Calculated properties

Q: What does r2SCAN give for ordered HoGe₀.₂₅Si₀.₇₅ [Pmm2, No. 25]?
A: The energy of formation is -0.91 eV/atom.

Task: estimate the r2SCAN result for Ag₆ZnAl [P6̄m2, No. 187].
Answer: energy of formation -0.02 eV/atom

Task: estimate the r2SCAN+rVV10 result for CdAs2 [Pna21].
Answer: energy of formation -0.11 eV/atom
In experiments on CdAs2 (I4122), the formation enthalpy is -23.4 kJ/mol (emf of a molten-salt cell).

Task: estimate the r2SCAN+rVV10 result for YGa [Cmcm].
Answer: energy of formation -0.77 eV/atom
Experiment gives it a formation enthalpy of -140 kJ/mol (powder, high-temperature direct synthesis calorimetry).

Q: What does r2SCAN give for KSrBi2 [C2/m]?
A: The energy of formation is -0.65 eV/atom.

Q: What does r2SCAN give for Mo₂Pd₃ [C2/m, No. 12]?
A: The energy of formation is 0.01 eV/atom.

Task: estimate the LDA result for YNi4As2 [P42/mnm].
Answer: energy of formation -0.71 eV/atom

Task: estimate the r2SCAN result for Mg₅₆Si₇N₄₈Te [F222, No. 22].
Answer: energy of formation -0.88 eV/atom

Q: What does r2SCAN+rVV10 give for BiCuTe2 [P3m1]?
A: The energy of formation is -0.15 eV/atom.
When BiCuTe2 (phase not stated) is measured, the formation enthalpy is -61.3 kJ/mol (298 K, EMF).

Q: What does HSE06 give for stannite-type Ag₂ZnSnS₄?
A: The energy of formation is -0.49 eV/atom.

Task: estimate the r2SCAN+rVV10 result for ordered Cd₀.₂₅Zn₀.₇₅Se [Pmn2₁, No. 31].
Answer: energy of formation -0.80 eV/atom

Q: What does r2SCAN+rVV10 give for CsPd₄Bi₁₂ [Im3̄, No. 204]?
A: The energy of formation is -0.23 eV/atom.

Task: estimate the r2SCAN+rVV10 result for LaCu₂Bi₂ [P4/nmm, No. 129] (NM calculation).
Answer: energy of formation -0.36 eV/atom

Q: What does HSEsol give for CsK15Bi8Cl40 [P1]?
A: The energy of formation is -1.63 eV/atom.

Q: What does r2SCAN give for Ba₃Zn₅In₂O₁₁ [F4̄3m, No. 216]?
A: The energy of formation is -2.07 eV/atom.

Task: estimate the r2SCAN+rVV10 result for SrCaYBiO₆ [P1̄, No. 2].
Answer: energy of formation -2.73 eV/atom